DFT results

At the DFT (PBE) level, Ta$_{2}$LiNaO$_{6}$ (R3, no. 146) shows a length of lattice vector a of 5.398 Å and a length of lattice vector c of 13.90 Å.
According to PBE+D3, the (110) surface plane of chalcopyrite zinc tin antimonide (8.9 Å thick film) (remark: doubtful: the gap is so narrow that the bands may be crossed or inverted) has a theoretical bandgap energy of 0.1 eV. Measurements on bulk ZnSnSb2 (I-42d) find a band gap of 0.4 eV.
At the DFT (PBEsol) level, the (11$\bar{2}$0) surface plane of ZnScInO$_{4}$ (R3m, no. 160) (5.1 Å thick film) shows an ionization energy of 5.4 eV.
According to PET-OMAD-S (machine-learned potential), the (0001) surface of InGaO3 (R-3) (9.4 Å film) has an E$_{surf}$ of 1.1 J m⁻².
According to PW91, EuSe (Fm-3m) (remark: doubtful) has a D(E) averaged from about 0.4 eV below to about 0.4 eV above E$_{F}$ of 0.811 states/eV per atom and a spin polarization ratio near the Fermi energy of 81.09 %.
According to DFT (PBEsol), Al$_{2}$PSb (Cm, no. 8) has a compression modulus of 66 GPa.
At the PET-OMat-S (machine-learned potential) level, Ti4MoWNi2Si8 (Cm, monoclinic) shows a G$_{Hill}$ of 68.17 GPa, a modulus of elasticity (Hill average) of 178.6 GPa, a max. Γ phonon freq. (computed cell) of 467.2 cm^-1 and a mixing energy relative to Ti$_{2}$MoNiSi$_{4}$ and Ti$_{2}$WNiSi$_{4}$ in the Pm structure of -0.416 meV/atom.
According to DFT (r2SCAN), NaCuSe (P4/nmm) has a length of lattice vector a of 4.049 Å and a length of lattice vector c of 6.810 Å. Experimentally, NaCuSe (P4/nmm) has a = 4.1, c = 6.82 Å (diffraction).
At the DFT (PBE) level, the (100) surface plane of Ru$_{2}$PSb (Pmn2$_{1}$, no. 31) (9.4 Å thick film) shows a D(E) averaged from about 0.2 eV below to about 0.2 eV above E$_{F}$ of 0.762 states/eV per atom.
At the PBEsol+D3(BJ) level, the (11$\bar{2}$0) surface plane of PbSiC$_{2}$ (R3m, no. 160) (6.8 Å thick film) (remark: doubtful: it includes the strain energy of another functional's geometry) shows an E$_{surf}$ of 1.0 J m⁻².
According to r²SCAN+rVV10, MoWTe$_{4}$ (Cm, no. 8) (remark: doubtful) has an effective mass of electrons of 0.53 m₀.
According to PBE+U, Sn substituting for As in NiAs2O4 (P42/mbc) (1 in 8) (remark: doubtful: the moment doesn't fit the electron count, so bands are partly filled on this k-mesh) has a theoretical widest gap in the density of states around E$_{F}$ of 1.836 eV and a theoretical energy of the lowest unoccupied state relative to the highest occupied state of 0.000 eV.